DFT results

Calculations on V(Am)⁰ in americium dioxide [No. 225] (calculated in a cell of 24 atoms) with HSE12s yield a net spin moment of the cell of 31 μB and a largest spin moment on one atom of 4.625 μB.
Calculations on the (010) MgZn₄O₅ surface [No. 71] (6.4 Å thick film) with HISS yield an electron affinity of 2.6 eV. When Zn0.8Mg0.2O (P63mc) is measured, the electron affinity is 3.7 eV (film, UPS and UV-vis Tauc gap).
Calculations on Sb substituting for Al in Cu2Sb-type MnAlGe [P4/nmm] (1 in 8) with DFT-r2SCAN yield a lattice constant a of 3.958 Å, a lattice constant c of 6.003 Å, a mean distance from the doped site to its 9 nearest neighbours of 2.796 Å and a change in volume per atom of 5.543 %.
With DFT-HSE06, we obtain for the (11-20) surface of Ga4AlN2As3 [R3m] (7.3 Å film) (remark: doubtful: it includes the strain energy of another functional's geometry) a surface energy of 0.1 J/m2.